DFT results

We ran SevenNet-l3i5+D3(BJ) (machine-learned potential) on Na6OS2 (space group P-3m1, No. 164) and found that its formation energy is -1.19 eV atom⁻¹.
We ran PET-MAD-S 1.6 (machine-learned potential) on AlSc2Cu3O6 (space group C2/m, No. 12) and found that its vt (polycrystal) is 3.516 km s⁻¹ and its ΘD (elastic) is 516.2 K.
We ran HSEsol on SiSn (space group Cm, No. 8) (at p = 1.5 GPa) (remark: doubtful) and found that its calculated energy band gap is 0.25 eV.
We ran rev-vdW-DF2 on AlB2-type ZrB2 (space group P6/mmm) and found that its volume is 10.2 Å³/atom. In the lab, ZrB2 (P6/mmm) shows a volume of 10.18 Å³/atom (diffraction).